Computed values

CsK2RhO2 in I4/mmm, neutral K-on-Cs antisite, 30-atom cell / PBEsol / computed largest eigenvalue gap in the neighborhood of the Fermi level 0.837 eV / computed gap between the highest occupied and lowest unoccupied levels 0.837 eV
ordered Sn0.125Ge0.25Si0.625 in No. 6, C on the Ge site (C_Ge) (next to 3 Si and 1 Sn), 1 of 8 replaced / HSE06 / computed largest eigenvalue gap in the neighborhood of the Fermi level 0.617 eV / computed gap between the highest occupied and lowest unoccupied levels 0.617 eV
BaWO4 in No. 15, Ir on the W site (Ir_W), 1 of 4 replaced / HSE06 / computed largest eigenvalue gap in the neighborhood of the Fermi level 1.832 eV / computed gap between the highest occupied and lowest unoccupied levels 1.832 eV / net μ_spin per cell 1 μ_B / maximum spin magnetic moment on a single atom 0.398 μ_B
Sc2VAlO6 in No. 146 / HSEsol (remark: doubtful) / computed largest eigenvalue gap in the neighborhood of the Fermi level 2.833 eV
Sb2AsS2 in No. 12, Zn on the S site (Zn_S) (3-fold site), 12.5% Zn doping / HISS+SOC / computed largest eigenvalue gap in the neighborhood of the Fermi level 0.897 eV / computed gap between the highest occupied and lowest unoccupied levels 0.897 eV
La3AgO6 in No. 10, Se on the O site (Se_O) (next to 4 La), 16.7% Se doping / LDA / computed largest eigenvalue gap in the neighborhood of the Fermi level 1.788 eV / computed gap between the highest occupied and lowest unoccupied levels 0.000 eV
ordered InP0.5As0.5 in No. 29, neutral vacancy on the P sublattice (V_P), 32-atom simulation cell / HSE06 / computed largest eigenvalue gap in the neighborhood of the Fermi level 0.272 eV / computed gap between the highest occupied and lowest unoccupied levels 0.000 eV
cotunnite HfO2 in Pnma, As substituting for O (3-fold site), 1 in 16 / HSE06 / computed largest eigenvalue gap in the neighborhood of the Fermi level 1.473 eV / computed gap between the highest occupied and lowest unoccupied levels 1.473 eV / net μ_spin per cell 1 μ_B / maximum spin magnetic moment on a single atom 0.399 μ_B; vs expt.: undoped HfO2 (monoclinic, P21/c): band gap = 6.0 eV (approximate)
ZnAt2 in I-42d, neutral At-on-Zn antisite, 30-atom cell / HSE06 / computed largest eigenvalue gap in the neighborhood of the Fermi level 1.303 eV / computed gap between the highest occupied and lowest unoccupied levels 1.297 eV / net μ_spin per cell 3 μ_B / maximum spin magnetic moment on a single atom 1.063 μ_B
Mg3Cd3S2Te4 in No. 1 / DD-r2SCANH / computed largest eigenvalue gap in the neighborhood of the Fermi level 2.452 eV / computed gap between the highest occupied and lowest unoccupied levels 2.452 eV
RaMn2O3 in No. 12, Cr on the Mn site (Cr_Mn), 1 of 12 replaced / HSE06 / computed largest eigenvalue gap in the neighborhood of the Fermi level 2.173 eV / computed gap between the highest occupied and lowest unoccupied levels 2.173 eV / net μ_spin per cell 1 μ_B / maximum spin magnetic moment on a single atom 4.256 μ_B
Ac2GeI2 in No. 166, As on the Ge site (As_Ge), 1 of 7 replaced / rev-vdW-DF2 / computed largest eigenvalue gap in the neighborhood of the Fermi level 0.387 eV / computed gap between the highest occupied and lowest unoccupied levels 0.000 eV
BeH2O2 in No. 19, P on the O site (P_O) (site 2 of 2), 1 of 16 replaced / HISS (remark: doubtful: the cell isn't fully relaxed) / computed largest eigenvalue gap in the neighborhood of the Fermi level 3.022 eV / computed gap between the highest occupied and lowest unoccupied levels 3.022 eV / net μ_spin per cell 1 μ_B / maximum spin magnetic moment on a single atom 0.116 μ_B
ZrCl2I2 in P2/c, S substituting for Cl, 1 in 12 / DD-r2SCANH (remark: doubtful) / computed largest eigenvalue gap in the neighborhood of the Fermi level 2.225 eV
Al2AsBi in No. 122, neutral As on the Al site (As_Al), 32-atom simulation cell / HSE06 / computed largest eigenvalue gap in the neighborhood of the Fermi level 0.334 eV / computed gap between the highest occupied and lowest unoccupied levels 0.334 eV
BaZn2Si2O7 in No. 63, Sb on the Si site (Sb_Si), 1 of 4 replaced / M06-SX / computed largest eigenvalue gap in the neighborhood of the Fermi level 2.301 eV / computed gap between the highest occupied and lowest unoccupied levels 1.597 eV / net μ_spin per cell 1 μ_B / maximum spin magnetic moment on a single atom 0.302 μ_B
Al2S3 in R-3, neutral S vacancy, 70-atom cell / TASK / computed largest eigenvalue gap in the neighborhood of the Fermi level 2.622 eV / computed gap between the highest occupied and lowest unoccupied levels 2.622 eV; vs expt.: undoped Al2S3 (wurtzite): band gap = 4.1 eV (298 K)
Ca2AsH in No. 63, neutral vacancy on the H sublattice (V_H), 32-atom simulation cell / HSE06 / computed largest eigenvalue gap in the neighborhood of the Fermi level 0.806 eV / computed gap between the highest occupied and lowest unoccupied levels 0.806 eV / net μ_spin per cell 1 μ_B / maximum spin magnetic moment on a single atom 0.047 μ_B
Ba2LaTaO6 in R-3 / HISS / computed largest eigenvalue gap in the neighborhood of the Fermi level 5.799 eV / computed gap between the highest occupied and lowest unoccupied levels 5.799 eV
HgTe in No. 216, Ge on the Hg site (Ge_Hg), 1 of 16 replaced / HSE06 / computed largest eigenvalue gap in the neighborhood of the Fermi level 0.537 eV / computed gap between the highest occupied and lowest unoccupied levels 0.537 eV; vs expt.: undoped HgTe (F-43m): band gap = 0.0 eV (300 K)
orthorhombic perovskite KNbO3, Cs on the K site (Cs_K), 1 of 6 replaced / HSE06 / computed largest eigenvalue gap in the neighborhood of the Fermi level 3.820 eV / computed gap between the highest occupied and lowest unoccupied levels 3.820 eV
Ag2CuPTe4 in No. 82, Au on the Ag site (Au_Ag) (site 2 of 2), 1 of 8 replaced / HSEsol / computed largest eigenvalue gap in the neighborhood of the Fermi level 0.465 eV / computed gap between the highest occupied and lowest unoccupied levels 0.465 eV
4H-SiC in P63mc / evGW@r2SCAN / computed largest eigenvalue gap in the neighborhood of the Fermi level 3.370 eV / computed gap between the highest occupied and lowest unoccupied levels 3.370 eV; vs expt.: band gap = 3.2 eV (4H, 300 K)
Sr4SnO6 in R-3c / DD-RSH-CAM / computed largest eigenvalue gap in the neighborhood of the Fermi level 6.214 eV / computed gap between the highest occupied and lowest unoccupied levels 6.214 eV
Cu2ZnSiS4 in No. 7, Cd on the Cu site (Cd_Cu) (site 2 of 2), 1 of 8 replaced / HSE06 / computed largest eigenvalue gap in the neighborhood of the Fermi level 2.658 eV / computed gap between the highest occupied and lowest unoccupied levels 0.000 eV; vs expt.: undoped Cu2ZnSiS4 (wurtz-stannite, Pmn21): band gap = 2.99 eV (indirect, E perpendicular to c, extrapolated to 0 K)
Mg2Y3CrS8 in No. 166, neutral vacancy on the S sublattice (V_S) (next to 1 Mg and 3 Y), 28-atom simulation cell / HSE06 / computed largest eigenvalue gap in the neighborhood of the Fermi level 1.158 eV / net μ_spin per cell 6 μ_B / maximum spin magnetic moment on a single atom 3.068 μ_B
NaCl in No. 71, Te on the Cl site (Te_Cl), +0.75% (110) epitaxial strain, dopant fraction 1/16 / WC / computed largest eigenvalue gap in the neighborhood of the Fermi level 3.118 eV / computed gap between the highest occupied and lowest unoccupied levels 0.157 eV; vs expt.: undoped NaCl (Fm-3m): band gap = 8.5 eV
Fr2NaTlCl6 in No. 225, Br on the Cl site (Br_Cl), 16.7% Br doping / HSEsol / computed largest eigenvalue gap in the neighborhood of the Fermi level 2.707 eV / computed gap between the highest occupied and lowest unoccupied levels 2.707 eV
ordered Li3As0.5Sb0.5 in No. 187, neutral vacancy on the Li sublattice (V_Li) (next to 3 Sb), 24-atom simulation cell / HSE06 / computed largest eigenvalue gap in the neighborhood of the Fermi level 0.503 eV / computed gap between the highest occupied and lowest unoccupied levels 0.000 eV
In2GaN3 in No. 9, neutral Li in an interstitial position (Li_i), 36-atom simulation cell / HSE06 / computed largest eigenvalue gap in the neighborhood of the Fermi level 1.144 eV / computed gap between the highest occupied and lowest unoccupied levels 0.000 eV
B6P2AsSb3 in No. 156, neutral P on the As site (P_As), 48-atom simulation cell / r2SCANh / computed largest eigenvalue gap in the neighborhood of the Fermi level 1.036 eV / computed gap between the highest occupied and lowest unoccupied levels 1.036 eV
Sn2WMo2S10 in No. 1 / TPSSh / computed largest eigenvalue gap in the neighborhood of the Fermi level 0.803 eV / computed gap between the highest occupied and lowest unoccupied levels 0.803 eV